Calculated properties

- monoclinic LiCrS₂ (C2/m, #12), under biaxial strain of -0.8% in the (001) plane: DFT-HSE06 calculated energy band gap 2.1 eV
- orthorhombic ZrTi₃O₈ (Immm, #71): DFT-PBEsol harmonic mean of the directional hole effective masses 2.343 m₀
- t-HfO₂: DFT-HSE06 calculated energy band gap 6.3 eV; vs lab value: HfO2 (phase not stated): band gap 5.78 eV
- SrCaRu2O6 (I-42m), -1% uniaxial strain along [100]: DFT (LDA) density of states within about 0.2 eV of the Fermi energy 0.863 states/eV per atom, elastic strain energy 0.632 meV/atom, uniaxial normal stress (compression negative) -1.358 GPa
- tetragonal Fe₃Co₂Mn (P4/mmm, #123): DFT-PBE cell volume per atom 11 Å³ per atom
- cubic Cs3Sb (Fm-3m), +1.2% uniaxial strain along [110]: DFT-PBEsol elastic strain energy 0.235 meV/atom, uniaxial normal stress (compression negative) 0.148 GPa
- Sr2BiTaO6 (P4/mmm): LAK (remark: doubtful: it includes the strain energy of another functional's geometry) formation energy -2.6 eV atom⁻¹
- trigonal C₅Si₇ (P3m1, #156): MACE-MPA-0 (machine-learned potential) cell volume per atom 12 Å³ per atom
- tetragonal VGeSi (I4mm, #107): DFT-PBE formation energy -0.2 eV atom⁻¹
- cubic La₂ScInO₆ (Fm3̄m, #225): DFT-PBEsol cell volume per atom 13 Å³ per atom
- cubic BaMgAgN (F4̄3m, #216): DFT-PBEsol minimum optical phonon frequency ω_min at the Γ point (imaginary modes negative) -168.6 1/cm
- rhombohedral BaCdC₂O₆ (R3̄m, #166), in the unit cell of BaMgC₂O₆: DFT-PBEsol modulus of rigidity (Hill average) 23.37 GPa, E_Hill 66.22 GPa, c11 213.8 GPa, c12 110.4 GPa, c13 107.0 GPa
- HfVO4 (P21), +1% biaxial strain in the (010) plane: DFT-PBE density of states within about 0.4 eV of the Fermi energy 0.386 states/eV per atom, spin polarisation near the Fermi level 97.78 %, largest on-site spin moment 0.775 Bohr magnetons, elastic strain energy 1.246 meV/atom, mean biaxial stress (tension positive) 2.402 GPa
- NaCrSe2 (R-3m): MACE-MPA-0 (machine-learned potential) cell volume per atom 21 Å³ per atom; vs lab value: volume 20.34 Å³/atom (4 K, diffraction)
- tetragonal NaScHf₂O₆ (I4̄2m, #121), pressure: 16 GPa: optB88-vdW (remark: doubtful) electron band mass 4.13 m₀
- zinc-blende SiGe: revTPSS calculated minimum direct band gap 1.782 eV